* trigonal Fe₄Co (P3̄m1): MEAM (force field) average volume per atom 11.6 Å³ per atom
* hexagonal MnPdCo₆ (P6̄m2): r2SCAN average volume per atom 11.8 Å³ per atom
* rhombohedral Hf₃Ta₃ZrV₂ (R3): r2SCAN average volume per atom 18.9 Å³ per atom
* trigonal InBSb₂ (P3m1): r2SCAN average volume per atom 26.1 Å³ per atom
* cubic W₆PdIr (Pm3̄): OFR2 average volume per atom 15.4 Å³ per atom
* monoclinic CdGaBiTe (Cm): HSE06 average volume per atom 33.6 Å³ per atom
* BaSrMgSi2O7 (P21): SevenNet-0 (machine-learned potential) average volume per atom 15.0 Å³ per atom
* orthorhombic Nb₂Pt₃ (Immm): r2SCAN average volume per atom 16.1 Å³ per atom
* monoclinic MgCd₂ZnO₄ (C2/m): MACE-MPA-0 (machine-learned potential) average volume per atom 11.7 Å³ per atom
* chalcopyrite zinc silicon phosphide: HSE06 average volume per atom 19.1 Å³ per atom
* orthorhombic Hf₃Ti₂W (Cmmm): HISS average volume per atom 19.8 Å³ per atom
* tetragonal Mg₂Cd₂S₃Se (P4/mmm): WC average volume per atom 19.4 Å³ per atom
* rhombohedral Zn₂Al₃GaSe₈ (R3̄m): PBEsol average volume per atom 21.2 Å³ per atom
* orthorhombic TaMoRuPt (Pmmm): SevenNet-0 (machine-learned potential) average volume per atom 15.8 Å³ per atom
* monoclinic potassium zirconium fluoride (C2/c): r2SCAN+SOC average volume per atom 14.4 Å³ per atom [experiment: volume 14.49 Å³/atom (295 K, diffraction)]
* Cu3Ag3O2 (P1): MACE-MPA-0 (machine-learned potential) average volume per atom 13.4 Å³ per atom
* tetragonal Ni₄In₂SnBi₅ (P4̄2m): PBEsol average volume per atom 22.1 Å³ per atom
* TaPbSe2 (Cmcm): PBEsol average volume per atom 23.7 Å³ per atom [experiment: TaPbSe2 (P-6m2): volume 23.96 Å³/atom (diffraction)]
* SrCa2Cr3Ni3P6 (F222): PBEsol average volume per atom 15.7 Å³ per atom
* TiRh2Sn (Immm): r2SCAN+SOC average volume per atom 15.5 Å³ per atom
* orthorhombic Cd₅ZnS₄Se₂ (Pmm2): Stillinger-Weber (force field) average volume per atom 24.9 Å³ per atom
* tetragonal Pd₄CoNi₃Ge₄ (I4̄2m): r2SCAN average volume per atom 13.5 Å³ per atom
* orthorhombic K₂AgSb (Cmcm): HSE06 average volume per atom 34.9 Å³ per atom [experiment: K2AgSb (C2221): volume 33.97 Å³/atom (diffraction)]
* rhombohedral strontium nitride hydride (R3̄m): r2SCAN+rVV10 average volume per atom 19.5 Å³ per atom
* tetragonal molybdenum(VI) tetrachloride oxide (I4): vdW-DF-C09 average volume per atom 21.4 Å³ per atom
* orthorhombic Zr₂RhCo (Cmcm): BEEF-vdW average volume per atom 17.5 Å³ per atom
* monoclinic Co₅Pt₃Ge₄ (Pm): PBEsol average volume per atom 12.7 Å³ per atom
* monoclinic Au₂Cu₈Si (C2/m): r2SCAN average volume per atom 12.7 Å³ per atom
* orthorhombic V₅Co (Cmmm): PET-OMat-S (machine-learned potential) average volume per atom 12.8 Å³ per atom
* rhombohedral CsRbScAgF₆ (R3): r2SCAN average volume per atom 17.6 Å³ per atom
* trigonal SrZnBiH (P3m1): PET-OMat-S (machine-learned potential) average volume per atom 23.1 Å³ per atom
* orthorhombic Ba₃Al₂Ge₂ (Immm): SevenNet-0 (machine-learned potential) average volume per atom 32.6 Å³ per atom